Compound; Space group; Case; experiment; Functional; Remark; Volume per atom [Å3/atom]
TcN (technetium mononitride); Pm3̄m; -; -; LAK; -; 11.2
AlB₃N₃P; Cm; -1.5% uniaxial strain along [001]; -; LDA; -; 8.3
Bi₂Pd; I4/mmm; +2.4% biaxial strain in the (001) plane; unstrained Bi2Pd (I4/mmm): volume 24.46 Å³/atom (diffraction); PBE+D3(BJ); -; 24.5
SiP₂O₇ (silicon pyrophosphate); P6₃/m; +2% biaxial strain in the (0001) plane; unstrained SiP2O7 (P21/c): volume 10.88 Å³/atom (diffraction); PET-OMAD-S (machine-learned potential); -; 12.2
GaAlBi₂; R3m; -; -; PBEsol; -; 31.9
HfTiO₄ (hafnium titanate); Pmmm; -; -; PBE; -; 11.7
Ba2TiVS6; P-3m1; -1.5% biaxial strain in the (11-20) plane; -; CHGNet 0.3.0 (machine-learned potential); -; 22.5
Ge₃Si₅; Pmm2; -; -; PBEsol; -; 21.1
CoNi; Pm3̄m; -; -; EAM (force field); -; 11.1
Cd3Hg3S5Se; P3m1; -3% biaxial strain in the (0001) plane; -; r²SCAN; -; 25.5
VRh₂Sn; I4/mmm; -; volume 15.04 Å³/atom (diffraction); r²SCAN; -; 15.2
In5Cl9; R-3c; -; volume 28.01 Å³/atom (diffraction); PBEsol; -; 26.9
willemite-II Si3N4; I-43d; at 15 GPa; Si3N4 (P63/m) at ambient pressure: volume 10.40 Å³/atom (295 K, diffraction); GFN1-xTB (tight binding); -; 9.8
ZrO2; P42/nmc; -; volume 11.16 Å³/atom (diffraction); PBEsol; -; 11.0
Si₅C₄Ge; R3m; -; -; PBE; -; 12.2
Na₂LiFeF₆; P3̄m1; -; -; SevenNet-0 (machine-learned potential); -; 13.8
CsCl-type ruthenium monosilicide; Pm3̄m; -; -; PBEsol; -; 12.5
HfSiGe₂; P4̄m2; -; -; r²SCAN; doubtful: two programs disagree under PBEsol; 24.7
Si2CGe; R3m; -1.6% biaxial strain in the (0001) plane; -; PET-OMat-S (machine-learned potential); -; 15.0
Lu2CoAl8; P4/mmm; -; -; PBEsol; -; 17.0
zinc-blende SiGe; -; -; -; PET-OMat-S (machine-learned potential); -; 22.0
W₂MoO₉; Cmmm; -1.6% biaxial strain in the (001) plane; -; PW91; -; 14.9
MgSi2; R-3m; +0.8% uniaxial strain along [0001]; -; PBEsol; -; 19.1
Cu2InGaO4; P-3m1; -; -; PBEsol; -; 12.3
Ba3BPO3; P63/mmc; -; volume 22.13 Å³/atom (diffraction); r²SCAN+rVV10; -; 22.0
TcO3; Pm-3m; -; -; PET-MAD-S 1.6 (machine-learned potential); -; 13.0
LaBiAl₂O₆; R32; -; -; SevenNet-l3i5 (machine-learned potential); -; 11.1
Nb₃Zn; Pmm2; -; -; PBEsol; -; 16.8
Cu₂ZrP₂; P3̄m1; +2.4% uniaxial strain along [0001]; -; LDA; -; 14.9
CuPt-ordered GaAlAs₂; -; +3.6% biaxial strain in the (0001) plane; -; SevenNet-0 (machine-learned potential); -; 24.8
A15 V₃Pb; Pm3̄n; -; volume 15.04 Å³/atom (diffraction); MACE-MPA-0 (machine-learned potential); -; 15.7
WPtS₄; P6̄m2; -; -; LDA; -; 17.8